Calculated properties

Crystal	Symmetry	experiment	Functional	Theoretical band gap in the presence of spin-orbit coupling [eV]
Li4TaNb3O12	R3	LiNb0.75Ta0.25O3 (alloy, R3c): band gap 4.1 eV (diffuse reflectance)	HSE	4.99
YScPd4Sn2	R-3m	-	r²SCAN	0.00